DFT results

Task: estimate the DFT-PBE result for CsCl-type LuPd [Pm-3m].
Answer: average volume per atom 20.5 Å^3/atom
In experiments on LuPd (Pm-3m), the volume is 19.91 Å³/atom (diffraction).

Q: What does DFT-HSE06 give for half-Heusler HoNiSb (remark: 4f levels left out)?
A: The calculated E_gap is 0.44 eV.
When it is measured, the band gap is 0.15 eV (thermal activation gap).

Task: estimate the B3LYP result for RbPSe₆ [Pca2₁] (remark: it relaxed far from the starting structure).
Answer: formation energy -0.38 eV/atom

Task: estimate the DFT-PBEsol result for NaCrSi2O6 [C2/c].
Answer: calculated smallest valence-to-conduction band separation at the same k-point 2.05 eV

Task: estimate the PBE+U result for cubic spinel CdCr₂O₄.
Answer: formation energy -2.10 eV/atom

Task: estimate the r2SCAN+D4 result for ferroelectric NaNO₂.
Answer: shear modulus (isotropic average) 13.2 GPa, aggregate Young's modulus 34.9 GPa, isotropic Poisson's ratio 0.317, C11 38.9 GPa, C12 26.3 GPa and C13 11.6 GPa

Q: What does PBEsol+U give for inverse spinel CuFe₂O₄ [Imma] (on the r2SCAN+U structure) (remark: on the structure from r²SCAN+U, of the electrons alone, at long wavelengths)?
A: The index of refraction is 2.74 and the birefringence is 0.256.

Q: What does revTPSS give for Y₃Al₅O₁₂ garnet?
A: The formation energy is -3.34 eV/atom.
In experiments on Y3Al5O12 (Ia-3d), the formation enthalpy is -7177 kJ/mol (298 K, calorimetry).

Q: What does evGW0 give for Tl₃TaS₄ [I-43m] (on the r2SCAN+rVV10 structure)?
A: The calculated E_gap is 3.76 eV.
Experimentally, it has a band gap of 2.7 eV (optical absorption edge).

Task: estimate the B3LYP result for calcite-type VBO₃ [R-3c] (on the r2SCAN+U structure).
Answer: calculated E_gap 2.92 eV

Q: What does DD-r2SCANH with spin-orbit coupling give for cubic Cs₂AgBiCl₆ (on the r2SCAN+rVV10 structure)?
A: The calculated E_gap is 3.20 eV.
Experiment gives it a band gap of 2.77 eV (cubic double perovskite, powder, optical absorption).

Q: What does DFT-r2SCAN give for tetragonal zircon BiVO₄?
A: The K_0 is 124 GPa.
Experiment gives BiVO4 (C2/c) a bulk modulus of 150 GPa.

Q: What does rVV10 give for ICl [P21/c]?
A: The calculated E_gap is 1.37 eV.

Task: estimate the HSEsol result for B2 TiCo [Pm-3m].
Answer: unit-cell parameter a 2.983 Å
When it is measured, a = 2.991 Å (bcc, X-ray diffraction).

Q: What does DFT-PBE give for MnGeP2 [I-42d]?
A: The Mn spin magnetic moment m_s is 3.43 μB.

Task: estimate the RPBE result for kagome CsTi₃Bi₅.
Answer: C33 14.7 GPa, C44 4.3 GPa and C66 19.0 GPa